GaAlN2 in P3m1 by HSE06@PBE => calculated VBM–CBM gap 4.1 eV
HfS3 in P21/m, +3% isotropic strain within the (001) plane by GW (G0W0 from PBE) => calculated VBM–CBM gap 2.1 eV [measured: unstrained HfS3 (monoclinic P2_1/m, P21/m): band gap 2.45 eV (single crystal, UV-VIS absorption)]
GaB7N4As4 in Pmm2 by LDA => calculated VBM–CBM gap 0.0 eV
ordered Sn0.25Si0.25Ge0.5 in C2/m, +2% isotropic strain within the (001) plane by HSE06 => calculated VBM–CBM gap 0.3 eV
ordered In0.5Ga0.5Se in P63mc by GW (G0W0 from PBE) => calculated VBM–CBM gap 1.2 eV
ordered AlP0.75As0.25 in Amm2, -2.4% isotropic strain within the (001) plane by PBE0@PBE => calculated VBM–CBM gap 2.4 eV
wurtzite MgTe in P63mc by PBE => calculated VBM–CBM gap 2.5 eV [measured: band gap 3.49 eV (β, wurtzite, direct)]
B1 MgSe by LDA => calculated VBM–CBM gap 1.6 eV [measured: MgSe (zinc blende, F-43m): band gap 4.05 eV (300 K)]